PBEsol run on Rh4Ge3Si [#6], As substituting for Ge (site 3 of 3), 1 in 12 finished: density of states within about 0.4 eV of the Fermi energy = 0.427 states/eV per atom
r²SCAN run on Mg4Te3SO16 [#215] finished: strong optical absorption onset E_onset at 10 μm⁻¹ = 4.769 eV, reflectance R at λ = 589 nm = 3.510 %, index of refraction at 589 nm = 1.461, extinction coefficient at 589 nm = 0.000, index of refraction at 193 nm = 1.331, extinction coefficient at 193 nm = 0.012
r²SCAN run on CuFeSb [#166] finished: density of states within about 0.4 eV of the Fermi energy = 0.597 states/eV per atom, electron spin polarization in an energy window around EF = -35.97 %, maximum local spin moment = 2.424 Bohr magnetons; vs expt.: CuFeSb (P4/nmm): ordered moment = 1.5 μB (for Fe, neutron powder diffraction)
PBEsol run on Pt3Pd2Zn4 [P-3m1], (10-10) surface, 11.1 Å film finished: density of states within about 0.2 eV of the Fermi energy = 0.388 states/eV per atom